Computed values

Compound & Symmetry & System & experiment & Functional & Remark & Result \\
\hline
Mg$_{4}$SeTe$_{3}$ & P-4m2, no. 115 & - & - & PBEsol & - & volume 31.4 Å³ per atom \\
InScYN$_{3}$ & Pm, no. 6 & - & - & PBEsol & doubtful: it includes the strain energy of another functional's geometry & energy of formation -1.20 eV per atom \\
ZrTiCo$_{4}$Si$_{4}$ & C2/m, no. 12 & - & - & PBEsol & - & density of states within about 0.2 eV of the Fermi level 0.521 states/eV per atom \\
InPOF$_{5}$ & C2/m, no. 12 & - & - & SevenNet-0 (machine-learned potential) & - & volume 15.2 Å³ per atom \\
PdBi$_{2}$ & I4/mmm, no. 139 & - & - & LDA & without LO-TO splitting & top optical phonon 114 cm⁻¹ \\
CaRbBr$_{2}$I & Pmma, no. 51 & +2.4% uniaxial strain along [001] & - & PET-OMat-S+D3(BJ) (machine-learned potential) & - & volume 39.4 Å³ per atom \\
Hf$_{5}$C$_{2}$N$_{3}$ & R-3m, no. 166 & -4.5% biaxial strain in the (0001) plane, other dimensions held & - & PBE & - & density of states within about 0.2 eV of the Fermi level 0.218 states/eV per atom; energy relative to the unstrained cell 106.3 meV/atom; mean in-plane stress, positive in tension -34.38 GPa \\
NbS$_{2}$ & P6$_{3}$/mmc, no. 194 & - & - & PBE+D3(BJ) & - & resistivity times mean free path, ρλ (along c) 28.07 10⁻¹⁶ Ω m² \\
LiMg2Mn3O8 & R3m & -2.4% biaxial strain in the (0001) plane & - & PBEsol & - & calculated band gap 0.00 eV \\
AuCrO2 & C2/m & - & - & r²SCAN & - & bulk modulus 180 GPa \\
ZrSnO4 & C2 & - & - & PBEsol & - & lattice constant a 10.37 Å; lattice constant b 5.820 Å; lattice constant c 10.03 Å; density 3.010 g/cm³; mean distance to the nearest neighbour 1.944 Å; β of the conventional cell 92.40 ° \\
HfLi$_{2}$N$_{2}$ & P-3m1, no. 164 & - & - & SevenNet-l3i5+D3(BJ) (machine-learned potential) & - & volume 9.6 Å³ per atom \\
AlScO3 & Pm-3m & - & - & PBEsol & - & calculated smallest direct gap 2.272 eV \\
NbTa$_{3}$O$_{8}$ & P2/m, no. 10 & - & - & PET-OMat-S (machine-learned potential) & - & lowest optical phonon at the zone centre (negative if imaginary) 67.58 cm⁻¹ \\
Cu$_{2}$GeTe$_{3}$ & Imm2, no. 44 & - & - & PBEsol & - & volume 26.2 Å³ per atom \\
ZnSe & - & - & shear modulus = 29.1 GPa, Young's modulus = 67 GPa (zincblende), C11 = 85.7 GPa (cubic), C12 = 48.8 GPa (cubic, 293 K), C44 = 44.05 GPa (cubic, single crystal, 298 K, constant E) & PBEsol+D3(BJ)+SOC & - & shear modulus (Hill average) 29.03 GPa; Young's modulus (Hill average) 76.52 GPa; elastic constant C11 93.56 GPa; elastic constant C12 58.42 GPa; elastic constant C44 40.64 GPa \\
SnGe$_{7}$S$_{2}$Se$_{6}$ & Pm, no. 6 & - & - & GLLB-SC & - & mean electron mass 0.26 electron masses \\
HfSi$_{3}$O$_{8}$ & P2/m, no. 10 & on the lattice of GeSi3O8 & - & PBE0@PBE & - & calculated smallest direct gap 4.346 eV \\
matlockite-type BiOCl & - & - & - & LDA & - & mean electron mass 0.37 electron masses \\
HfZr2NbO8 & P-42m & at 7.5 GPa & - & PBE & - & calculated band gap 0.00 eV \\
Sb2SeTe2 & - & sheet & - & revPBE & doubtful & electron affinity 4.16 eV \\
NbHfC$_{2}$ & P4/mmm, no. 123 & - & - & LDA & - & density of states within about 0.4 eV of the Fermi level 0.305 states/eV per atom \\
rock-salt ZnO & - & - & - & revPBE & - & energy relative to the wurtzite structure 65.98 meV/atom \\
NbN & Fm-3m, no. 225 & - & volume = 10.57 Å³/atom (diffraction) & PBE+rVV10L & - & volume 11.0 Å³ per atom \\